Calculated properties

Within GGA-PBEsol, Al3PSb2 (P3m1) (-1.6% uniaxial strain along [0001]) (remark: without LO-TO splitting) is found to have a top zone-centre optical mode of 434 cm^-1.
ZnMoO4 (P2/c) (-1.5% biaxial strain in the (100) plane) was studied in GGA-PBEsol, where its volume equals 11 Å^3/atom. Experiment gives unstrained ZnMoO4 (P-1) a volume of 14.27 Å³/atom (diffraction).
Within r²SCAN, ordered Ga0.5Al0.5BN2 (Cm, No. 8) is found to have a minimum first-shell distance around N of 1.530 Å and a distance from N to its farthest first-shell neighbor of 1.911 Å.
Within SCAN, KNbTe2 (P-6m2) is found to have an enthalpy of formation of -0.7 eV atom⁻¹.
Within r2SCAN+D4, cristobalite-type PNO (I212121, No. 24) (remark: without LO-TO splitting) is found to have a top zone-centre optical mode of 1278 cm^-1.
lead cadmium sulfide (Pb4CdS5) (R-3m, No. 166) was studied in PET-OMAD-S (machine-learned potential) (remark: without LO-TO splitting), where its top zone-centre optical mode equals 238 cm^-1.
Ba2Ca2SiGeSe8 (Pm) (on the lattice of Ba2Ca2SiGeS8) was studied in evGW0@r2SCAN, where its theoretical minimum direct band gap equals 3.249 eV.
Within r²SCAN, cesium niobate (CsNbO3) (P4mm, No. 99) is found to have a min. optical phonon freq. at Γ (imag. as negative) of 91.49 cm^-1, a directionally averaged lattice thermal conductivity κL at 300 K of 3.818 W/m-K, a κph(300 K) perpendicular to the c axis of 4.844 W/m-K, a lattice thermal conductivity in the c direction at 300 K of 1.765 W/m-K and an average lattice thermal conductivity of the isotopically pure crystal at 300 K of 3.822 W/m-K.
the Y-Sc-Al compound YSc5Al4 (P4/mmm, No. 123) was studied in GGA-PBEsol, where its enthalpy of formation equals -0.4 eV atom⁻¹.
the Tl-Bi compound TlBi (P4/mmm, No. 123) was studied in r²SCAN (remark: doubtful: it relaxed to a cell whose proportions differ from the given one's by over 8%), where its volume equals 32 Å^3/atom.
Within GGA-PBEsol, the Ni-Rh-Zn compound NiRh2Zn3 (P4/mmm, No. 123) is found to have a min. optical phonon freq. at Γ (imag. as negative) of 110.7 cm^-1, a phonon-limited basal-plane resistivity at 300 K of 5.188 μΩ·cm, an e-ph resistivity at 300 K (I ∥ c) of 7.382 μΩ·cm, a λ of 0.134 and an average distance an electron travels between collisions at 300 K of 19.22 nm.
Within r²SCAN, the Ir-Cu-Zn compound IrCuZn4 (P4/mmm, No. 123) is found to have a ρλ product along [001] of 11.98 10⁻¹⁶ Ω m².
Within PBEsol+D3, strontium magnesium aluminum germanide (SrMgAl2Ge2) (P-3m1, No. 164) is found to have a N(E) within ~0.2 eV of EF of 0.294 states/eV per atom.
Within r²SCAN, KAuF6 (R-3) (on the lattice of RbAuF6) is found to have an ε(0) of 7.
Cd2Hg2SeTe3 (P3m1) was studied in LDA, where its enthalpy of formation equals -0.3 eV atom⁻¹.
Within r2SCAN-L, scandium hafnium sulfide (Sc2HfS4) (Cmmm, No. 65) is found to have an enthalpy of formation of -2.0 eV atom⁻¹.
Within HSE, the Zr-Nb-V-W compound ZrNbVW (F-43m, No. 216) is found to have a theoretical bandgap of 0.0 eV.
2H-CuAlO2 (P63/mmc) (at 12 GPa) was studied in r²SCAN (remark: without LO-TO splitting), where its top zone-centre optical mode equals 915 cm^-1. In the lab, CuAlO2 (delafossite 3R, R-3m) at ambient pressure shows a highest zone-centre phonon of 773 cm⁻¹ (powder, 300 K, Raman spectroscopy).
C1 Ge2 Sn1 (R3m, No. 160) (under an applied pressure of 2 GPa) was studied in HSEsol, where its volume equals 18 Å^3/atom.
orthorhombic perovskite magnesium titanate was studied in r²SCAN, where its volume equals 10 Å^3/atom. In the lab, MgTiO3 (R-3) shows a volume of 10.25 Å³/atom (diffraction).
Within HSE, Ti3InO (Pm-3m) is found to have a magnetization M of 0.7 Bohr magnetons per atom.
Within GGA-PBEsol, cubic cesium silver indium chloride is found to have a theoretical bandgap of 0.8 eV.
Within r²SCAN, Ag1 Ca1 O4 Sb1 (I-4, No. 82) is found to have a hole effective mass mh* harmonically averaged over directions of 5.532 m0.
the V-Pt-Zn compound V2Pt3Zn (P4/mmm, No. 123) (+0.75% uniaxial deformation along [001]) was studied in GGA-PBEsol, where its volume equals 14 Å^3/atom.
Within r²SCAN, ordered MgS0.2Se0.8 (R3m, No. 160) is found to have an ε(0) of 7.
O8 Sb2 Sr3 (R-3m, No. 166) was studied in r²SCAN (remark: doubtful), where its hole effective mass mh* harmonically averaged over directions equals 2.567 m0.
Within r²SCAN, zinc indium bismuth telluride (ZnIn3BiTe4) (P1, No. 1) is found to have a me* of 0.09 m0.
NbIrAgPt (Pmmm) was studied in HSE, where its volume equals 16 Å^3/atom.
Br2 Cl1 Si1 (C2/m, No. 12) (under an applied pressure of 1 GPa) was studied in DD-r2SCANH, where its theoretical bandgap equals 7.0 eV.
the Ba-Ca-Mg compound BaCaMg (Imma, No. 74) was studied in HSE (remark: doubtful: it includes the strain energy of another functional's geometry), where its enthalpy of formation equals 0.0 eV atom⁻¹.
thallium potassium fluoride (TlKF2) (R-3m, No. 166) was studied in r²SCAN, where its hole effective mass mh* harmonically averaged over directions equals 3.256 m0.
ordered NbW0.5Mo0.5 (P4mm, No. 99) was studied in r²SCAN, where its bulk resistivity × MFP, basal plane equals 6.887 10⁻¹⁶ Ω m² and its ρλ product along [001] equals 8.046 10⁻¹⁶ Ω m².